Calculated properties

At the HSE06@PBE level, Br$_{3}$Cl$_{3}$Cs$_{2}$Sn$_{2}$ (space group P$\bar{4}$m2, #115) shows a computed min. direct gap of 1.237 eV. As measured, CsSnCl1.5Br1.5 (alloy, Pm-3m) has a band gap of 2.26 eV (diffuse reflectance).
According to PBE, BaTiO3 (space group P4mm) (on the lattice of PbTiO3) has a computed min. direct gap of 2.706 eV. Measurements on unstrained BaTiO3 (P4mm) find a smallest direct gap of 3.05 eV (298 K, optical absorption).
According to PBE0@PBE, AlIn$_{2}$N$_{3}$ (space group I$\bar{4}$m2, #119) has a computed min. direct gap of 2.084 eV.
At the rVV10 level, MgCdPb2O4 (space group I4mm) shows a computed min. direct gap of 0.233 eV.
At the RPBE level, InN$_{2}$Sc (space group Pmmn, #59) shows a computed min. direct gap of 1.678 eV.
According to LDA, O$_{4}$ScTa (space group P$\bar{4}$m2, #115) (at 10 GPa) has a computed min. direct gap of 3.023 eV.
According to PBEsol, SrZnNF (space group P4/nmm) has a computed min. direct gap of 1.367 eV.
According to PBE+D3, GeSiO4 (space group P21) has a computed min. direct gap of 4.042 eV.